* VOCl, sheet: DFT-PBE near-Fermi-level density of states (DOS, window half-width ≈ 0.4 eV) 0.718 states/eV per atom, degree of spin polarisation around E_F 99.26 %, largest atomic spin magnetic moment 1.800 μB
* Sr2HfRuO6 (I4/m, #87), neutral Sr vacancy defect, 30-atom host supercell: DFT-PBEsol (remark: doubtful) near-Fermi-level density of states (DOS, window half-width ≈ 0.4 eV) 0.549 states/eV per atom, net spin magnetisation per cell 0.002 μB, largest atomic spin magnetic moment 0.001 μB, degree of spin polarisation around E_F -2.10 %
* Se2S7 (P1): r²SCAN+rVV10 (remark: doubtful: it includes the strain energy of another functional's geometry) ΔE_f -0.03 eV atom⁻¹
* Cr3Si-type Mo3Si: DFT-PBE length of lattice vector a 4.908 Å; vs measured: a = 4.89 Å
* Na6MnTe4 (P6_3mc, #186), Sb atom occupying a Te lattice site (7-fold site), 6.25% Sb substitution: WC net spin magnetisation per cell 19 μB, largest atomic spin magnetic moment 4.453 μB
* ordered Si0.25Ge0.75C (P-43m, #215): r²SCAN+D3(BJ) theoretical bandgap 2.04 eV
* In2AlSb3 (P3m1), (11-20) surface, 9.1 Å film: DFT-PBEsol mean nearest-neighbour (NN) spacing 2.738 Å, height difference between the highest and lowest nuclei in the film 7.619 Å, shortest interatomic distance d_min 2.656 Å
* Bi2Sb2SeSTe4 (Cm, #8), free-standing 2D crystal, layer count 1: DFT (LDA) (remark: doubtful) EA 5.10 eV
* GaN (C2/m, #12): PET-OMAD-S (machine-learned potential) mean atomic volume 11.9 A^3/atom; vs measured: GaN (P63mc): volume 11.52 Å³/atom (diffraction)
* ordered Hg0.2Zn0.8Te (Cm, #8), neutral Zn vacancy defect (site 4 of 4), 30-atom cell, μ_i = μ_i(pure element): vdW-DF (remark: doubtful: it includes the strain energy of another functional's geometry) energy of formation 1.63 eV
* Al5GaP2As3Sb (Cm, #8): SCAN (remark: doubtful: it includes the strain energy of another functional's geometry) ΔE_f -0.49 eV atom⁻¹
* Bi2Sb2Se3TeS2 (Pm): r²SCAN+D3(BJ) (remark: doubtful: it includes the strain energy of another functional's geometry) ΔE_mix vs. Pm Bi2Sb2Se3Te3 and Pm Bi2Sb2Se3S3 0.742 meV/atom
* ordered NiP0.5As0.5(11-20) surface (P-6m2, #187), slab thickness = 5.2 Å: DFT-PBE near-Fermi-level density of states (DOS, window half-width ≈ 0.2 eV) 0.405 states/eV per atom
* Ga2S2Te (I4_1md, #109), Ge atom occupying a Ga lattice site, sublattice concentration 1/12: r²SCAN+rVV10 net spin magnetisation per cell 1 μB, largest atomic spin magnetic moment 0.185 μB
* TaIrCo2 (P4/mmm, #123), Au atom occupying an Ir lattice site, sublattice concentration 1/8: DFT-PBE ΔE_sub 1.07 eV
* CaCu5-type YNi5, Fe atom occupying a Ni lattice site (6-fold site), 6.67% Fe substitution: DFT-PBEsol near-Fermi-level density of states (DOS, window half-width ≈ 0.4 eV) 1.082 states/eV per atom, degree of spin polarisation around E_F -34.86 %, net spin magnetisation per cell 6.836 μB, largest atomic spin magnetic moment 2.630 μB
* ReTe2 (Pa-3), (001) surface, 9.8 Å film: optB88-vdW work function φ 4.65 eV
* ordered Ge0.75Si0.25O2 (Immm, #71), neutral O vacancy defect (site 3 of 3), 36-atom cell, μ_i = μ_i(pure element): SevenNet-0 (machine-learned potential) energy of formation 4.74 eV
* rock-salt NaBr(001) surface, slab thickness = 15.1 Å: HSE06@PBE theoretical bandgap 5.26 eV; vs measured: bulk NaBr (NaCl structure, Fm-3m): band gap 7.5 eV (approximate value)
* CaO(110) surface, slab thickness = 5.1 Å: HSE06@PBE theoretical bandgap 2.84 eV; vs measured: bulk CaO (Fm-3m): band gap 7.0 eV
* GaSe, neutral Se vacancy defect in a sheet, 64-atom host supercell: DFT-PBE ionization potential (IP) 5.51 eV
* Sc2AlN3 (Immm): r²SCAN+D3(BJ) polycrystalline shear modulus in the Voigt-Reuss-Hill approximation 169.4 GPa, E_VRH 408.2 GPa, polycrystalline Poisson's ratio ν (Hill average) 0.205, longitudinal acoustic velocity (polycrystalline average) 10.34 km/s, shear sound speed (polycrystalline) 6.298 km/s, Debye temperature derived from elastic moduli 952.0 K
* InP, neutral P interstitial, supercell size: 32 atoms, chemical potential limit: P-rich: SevenNet-l3i5+D3(BJ) (machine-learned potential) energy of formation 2.38 eV
* MgLiBi(110) surface (F-43m, #216), slab thickness = 11.4 Å: PBE+D3(BJ) (remark: doubtful) near-Fermi-level density of states (DOS, window half-width ≈ 0.2 eV) 0.129 states/eV per atom
* orthorhombic NiGe(010) surface (Pnma, #62), slab thickness = 3.5 Å: DFT-PBE mean nearest-neighbour (NN) spacing 2.389 Å, height difference between the highest and lowest nuclei in the film 2.650 Å, shortest interatomic distance d_min 2.389 Å
* ordered Mg0.6Zn0.4O (Immm, #71): PBE+D2 theoretical E_g^dir 2.817 eV
* HgGeBr3Cl3, free-standing 2D crystal: HSE06@PBE (remark: doubtful) ionization potential (IP) 7.77 eV
* orthorhombic PtSi(001) surface, slab thickness = 9.0 Å: DFT-PBE mean nearest-neighbour (NN) spacing 2.414 Å, height difference between the highest and lowest nuclei in the film 8.046 Å, shortest interatomic distance d_min 2.381 Å
* Nb2O5 (Pmmn): DFT-PBEsol ΔE_f -2.70 eV atom⁻¹; vs measured: Nb2O5 (phase not stated): formation enthalpy -455.2 kcal/mol (298 K, combustion calorimetry)
* CdS (I-4m2), Mn substituting for Cd, under +2% of biaxial strain in the (001) plane, 12.5% Mn: DFT-PBE length of lattice vector a 4.275 Å, c-axis lattice parameter 5.645 Å, ⟨d_NN⟩ (dopant site, 4-fold coordination) 2.457 Å, lattice volume change on a per-atom basis -1.935 %
* Hg2Zn2Se2TeS (R3m, #160): r²SCAN+SOC (remark: doubtful: it includes the strain energy of another functional's geometry) ΔE_f -0.45 eV atom⁻¹
* ordered Cs0.875K0.125F (Fm-3m, #225): PET-MAD-S 1.6+D3(BJ) (machine-learned potential) ΔE_f -2.92 eV atom⁻¹